First-principles data

KNaTa<sub>2</sub>O<sub>6</sub> in Amm2, +1.5% biaxial strain in the (001) plane by PBEsol => cell volume per atom 12.8 Å³ per atom
Ni<sub>2</sub>CuSn<sub>4</sub> in R-3m by r²SCAN => cell volume per atom 18.6 Å³ per atom
InAlPAs in I4<sub>1</sub>md by PET-MAD-S 1.6 (machine-learned potential) => cell volume per atom 19.9 Å³ per atom
Mo2Co3Si4 in Imm2, +2.4% biaxial strain in the (001) plane by PBEsol => cell volume per atom 13.8 Å³ per atom
Te in Pm-3m by HISS => cell volume per atom 31.3 Å³ per atom [lab value: Te (P3121): volume 33.99 Å³/atom (diffraction)]
BaSrSc4O8 in P-31m by SG4 => cell volume per atom 16.5 Å³ per atom
Sc<sub>4</sub>TiMnCu<sub>6</sub> in P-3m1 by r²SCAN => cell volume per atom 15.8 Å³ per atom
C<sub>14</sub>H<sub>10</sub>N<sub>2</sub> in P2<sub>1</sub>/c, at 0.5 GPa by SCAN+rVV10 => cell volume per atom 8.5 Å³ per atom [lab value: C14H10N2 (P21/c) at ambient pressure: volume 9.51 Å³/atom (296 K, diffraction)]
Mg<sub>4</sub>CdS<sub>4</sub>Te in I4/m by PBEsol => cell volume per atom 19.6 Å³ per atom
TaNbW<sub>2</sub>Co<sub>8</sub> in P3m1, -3% uniaxial strain along [1-100] by PBEsol => cell volume per atom 11.8 Å³ per atom
CaLaIrNi in Amm2 by PET-OMat-S (machine-learned potential) => cell volume per atom 23.2 Å³ per atom
Hf2TiSiO8 in P2/m, at 9 GPa by PBEsol => cell volume per atom 10.5 Å³ per atom
K<sub>2</sub>ZnCl<sub>4</sub> in C2/m by LDA (remark: doubtful: it relaxed to a cell whose proportions differ from the given one's by over 8%) => cell volume per atom 22.7 Å³ per atom [lab value: K2ZnCl4 (Pna21): volume 29.54 Å³/atom (diffraction)]
TaRhNi2 in P4/mmm by r²SCAN => cell volume per atom 12.9 Å³ per atom
NaTaO<sub>2</sub> in R3m by LDA => cell volume per atom 10.6 Å³ per atom
Sc<sub>4</sub>Mn<sub>4</sub>PbSi<sub>3</sub> in I4mm, spins ferromagnetic by HSE06 (remark: doubtful) => cell volume per atom 18.9 Å³ per atom
ZrPt2Se4Te2 in P3m1 by r2SCAN+rVV10 => cell volume per atom 24.0 Å³ per atom
Nb<sub>2</sub>CSe<sub>2</sub> in R-3m, started as C2/m by vdW-DF3-opt2 => cell volume per atom 17.3 Å³ per atom
RbVBr<sub>3</sub> in P6<sub>3</sub>/mmc, +1.5% uniaxial strain along [1-100] by PBEsol => cell volume per atom 29.7 Å³ per atom [lab value: unstrained RbVBr3 (P63/mmc): volume 29.85 Å³/atom (diffraction)]
Cs<sub>2</sub>YBiS<sub>4</sub> in P2/m by PET-OMAD-S (machine-learned potential) => cell volume per atom 28.7 Å³ per atom
C12H4I4O2S4 in P-1, at 4.5 GPa by rVV10 => cell volume per atom 14.3 Å³ per atom [lab value: C12H4I4O2S4 (P-1) at ambient pressure: volume 17.76 Å³/atom (300 K, diffraction)]
HfTi<sub>7</sub>O<sub>16</sub> in P1, -1% uniaxial strain along [001] by GFN1-xTB (tight binding) => cell volume per atom 9.8 Å³ per atom
Ba<sub>2</sub>PtCuSb<sub>2</sub> in P-6m2 by HSEsol => cell volume per atom 28.7 Å³ per atom
Al4Ru2CoCu in Amm2 by PET-OMat-S (machine-learned potential) => cell volume per atom 13.0 Å³ per atom
C<sub>6</sub>H<sub>6</sub>N<sub>2</sub>O<sub>4</sub>Se in Cc by r2SCAN+D4 => cell volume per atom 10.5 Å³ per atom
WAu5 in P-62m, -1.2% biaxial strain in the (0001) plane by PET-OMAD-S (machine-learned potential) => cell volume per atom 16.3 Å³ per atom
WRu<sub>5</sub>Al<sub>4</sub> in P4/mmm, at 5 GPa by PBEsol => cell volume per atom 13.2 Å³ per atom
MoCr<sub>4</sub>In in F-43m by r2SCAN+rVV10 => cell volume per atom 13.3 Å³ per atom
NbV<sub>4</sub>Pd<sub>5</sub> in P4/mmm by BEEF-vdW => cell volume per atom 14.8 Å³ per atom
InNbPt2 in P4/mmm by TPSS => cell volume per atom 17.0 Å³ per atom
Ni3Au2AgPb2 in Amm2 by PET-OMat-S (machine-learned potential) => cell volume per atom 18.8 Å³ per atom
Ba<sub>3</sub>SiO in Pm-3m by SevenNet-0 (machine-learned potential) => cell volume per atom 32.6 Å³ per atom